- SiO2 (Imma): non-SCC DFTB (tight binding) (remark: without LO-TO splitting) top zone-centre optical mode 1254 1/cm [expt.: SiO2 (P42/mnm): highest zone-centre phonon 966.2 cm⁻¹ (Raman)]
- hexagonal lanthanum oxysulphide, +2.4% biaxial strain in the (10-10) plane, other dimensions held: DFT-PBEsol (remark: doubtful) effective mass of electrons 0.96 mₑ